tetragonal Sr6CSeCl6 (P4/mmm, tetragonal), on the lattice of Sr6CTeCl6
functional: DFT (PBEsol)
shear modulus (Hill average): 19.33 GPa
Young's modulus (Hill average): 47.54 GPa
elastic constant C11: 67.83 GPa
elastic constant C12: 8.15 GPa
elastic constant C13: 9.53 GPa
elastic constant C33: 73.96 GPa

hexagonal PbFe (P6/mmm, hexagonal), spins 120° order
functional: AM05
density of states within about 0.2 eV of the Fermi level: 1.272 states/eV per atom
largest spin moment on one atom: 1.901 μB
energy relative to the parallel start: 176.1 meV per Fe atom

delafossite ScCuO2 (R-3m), +4.5% biaxial strain in the (11-20) plane, other dimensions held
functional: hybrid DFT (HSE06)
calculated band gap: 3.5 eV
expt.: unstrained ScCuO2 (3-layer polytype, R-3m): optical gap = 3.88 eV (powder, UV-vis absorption spectra)

monoclinic C6Cl4S4 (P2_1/c, monoclinic), -1.2% uniaxial strain along [001]
functional: HSE06+D3(BJ)
volume: 20 Å³/atom

monoclinic Zn2Cd2Se3Te (C2, monoclinic), +1% biaxial strain in the (001) plane
functional: DFT (PBEsol)
mean electron mass: 0.06 m_e

cubic Co5Ti (F-43m, cubic), +2.25% biaxial strain in the (001) plane
functional: mBEEF
remark: doubtful
density of states within about 0.2 eV of the Fermi level: 0.850 states/eV per atom
spin polarisation near the Fermi level: -56.65 %
largest spin moment on one atom: 1.891 μB

hexagonal V3Se4Te2 (P-6m2, hexagonal)
functional: rev-vdW-DF2
energy of formation: -0.5 eV/atom

orthorhombic PtAgCu4Co2 (Pmm2, orthorhombic)
functional: OFR2
density of states within about 0.2 eV of the Fermi level: 0.672 states/eV per atom
spin polarisation near the Fermi level: -53.61 %
largest spin moment on one atom: 1.792 μB

tetragonal InLaSrO4 (I4mm, tetragonal)
functional: WC
volume: 15 Å³/atom

BaSr3Zr4O12 (P-42m)
functional: DFT (PBEsol)
calculated smallest direct gap: 3.632 eV

tetragonal Sr2OTe (P4/nmm, tetragonal), at 8 GPa
functional: DFT-LDA
mean electron mass: 0.28 m_e

rhombohedral AgNi2Co3Sb6 (R-3, rhombohedral)
functional: DFT (r2SCAN)
energy of formation: 0.0 eV/atom

monoclinic PdIr5 (Pm, monoclinic), at 4 GPa
functional: vdW-DF-cx
density of states within about 0.2 eV of the Fermi level: 1.283 states/eV per atom

tetragonal In3Ir4Fe (P4/mmm, tetragonal), on the lattice of FeIr4Al3
functional: r²SCAN-L
calculated band gap: 0.0 eV

orthorhombic PbSn4Si3 (Amm2, orthorhombic), on the lattice of Sn4GeSi3
functional: TPSS
calculated band gap: 0.0 eV

monoclinic Pt2Zr3Si4 (C2/m, monoclinic)
functional: PET-OMat-S (machine-learned potential)
volume: 17 Å³/atom